Calculated properties

Calculations on Ba5Ni2Pb (I4/mcm) with r2SCAN yield a volume of 37.5 Å^3/atom.

With r2SCAN, we obtain for Co4S5 (I-4) a volume of 18.4 Å^3/atom.

Calculations on CaYbAs (I4/mmm) with r2SCAN yield a ΔE_f of -1.07 eV atom⁻¹.

Calculations on ZrNbAl (P63/mmc) with r2SCAN yield a ΔE_f of -0.30 eV atom⁻¹.

With r2SCAN+rVV10, we obtain for Na5AgBi2 (I-42d) a volume of 25.3 Å^3/atom.

With r2SCAN, we obtain for La3Al (Pmmn) a volume of 30.7 Å^3/atom.

Calculations on Cs4Cr3Br2Cl10 (Cm) with r2SCAN+U yield a computed VBM–CBM gap of 0.93 eV.

With r2SCAN, we obtain for NaLi3WO5 (P-1) an ion-clamped dielectric constant (r²SCAN) of 3.46.

With r2SCAN, we obtain for ScNi2B2C (I4/mmm) a volume of 10.0 Å^3/atom.

With r2SCAN+U, we obtain for Li2CrO3 (Cm) a maximum on-site magnetic moment of 2.44 μB, a volume magnetization μ_0M of 0.00 T and an energy advantage of parallel spin alignment over the best alternative arrangement of -30 meV per magnetic atom.

With r2SCAN, we obtain for CaIr2Ge2 (I4/mmm) a ΔE_f of -0.74 eV atom⁻¹.

Calculations on V6GaSn (F4132) with PBE yield a volume of 14.5 Å^3/atom.

With r2SCAN, we obtain for TiV2GeSi (I4/mmm) a ΔE_f of -0.52 eV atom⁻¹.

Calculations on KCdP7 (P321) with r2SCAN yield a magnetic moment per atom of 0.00 μB/atom.

Calculations on Ca2MoCl6 (Imma) with r2SCAN+U yield a computed VBM–CBM gap of 3.22 eV.

Calculations on BaSr2Cu3P3 (P-62m) with r2SCAN+rVV10 yield a magnetic moment per atom of 0.00 μB/atom.

With PBEsol, we obtain for Na3RhF6 (P21/c) a ΔE_f of -2.31 eV atom⁻¹.

Calculations on the Sr2TiO4(1 1 2) surface (Pnma) with r2SCAN yield a surface energy γ of 0.95 J m⁻².

With PBE, we obtain for LiSbO3 (R-3) a calculated density of 4.92 g/cm^3, a ΔE vs. competing phases of 18 meV per atom and a cohesive energy of the solid of 4.37 eV atom⁻¹.

With PBE, we obtain for CaCo2P2 (I4/mmm) (non-spin-polarized) a B_0 of 73 GPa.

Calculations on MnVBr6 (R-3) with r2SCAN+U yield a volume of 26.8 Å^3/atom.

With r2SCAN, we obtain for Li3Ga14 (R3m) a calculated density of 4.92 g/cm^3, a ΔE vs. competing phases of 12 meV per atom, a cohesive energy of the solid of 2.79 eV atom⁻¹ and a N(E_F) of 0.27 per eV per atom.

Measurements on Mn2SiO4 (Pnma) find a volume of 11.62 Å³/atom (diffraction). With r2SCAN+U, we obtain for Mn2SiO4 (Imma) a volume of 10.8 Å^3/atom.

Calculations on LaSn (I41/amd) with PBE yield a calculated density of 6.60 g/cm^3, a ΔE vs. competing phases of 21 meV per atom, a cohesive energy of the solid of 4.49 eV atom⁻¹ and a N(E_F) of 1.06 per eV per atom.

Calculations on RbMnFeF6 (F-43m) with r2SCAN+U yield a magnetic moment per atom of 0.00 μB/atom.

Calculations on P2H4Cl2 (P-1) with r2SCAN+D4 yield a volume of 16.5 Å^3/atom.

Calculations on K3TlP2 (Ibam) with r2SCAN+rVV10 yield a volume of 35.3 Å^3/atom.

Measurements on CoCl2 (R-3m) find a volume of 21.09 Å³/atom (diffraction). With PBE, we obtain for CoCl2 (Pbcn) a volume of 19.6 Å^3/atom.

With r2SCAN, we obtain for Ca3Mn2Fe3O12 (P1) (remark: the magnetic order is undecided) a maximum on-site magnetic moment of 3.76 μB, a volume magnetization μ_0M of 0.10 T and an energy advantage of parallel spin alignment over the best alternative arrangement of -41 meV per magnetic atom.

In the lab, B2O3 (phase not stated) shows a formation enthalpy of -1273.5 kJ/mol (298.15 K). Calculations on B2O3 (Cc) with HSE06 yield a ΔE_f of -2.46 eV atom⁻¹.

Calculations on Re2Ni3Si (P63/mmc) with r2SCAN yield a magnetic moment per atom of 0.00 μB/atom.

With r2SCAN, we obtain for Fe2ZnGaAl4 (Pnnm) a computed VBM–CBM gap of 0.00 eV.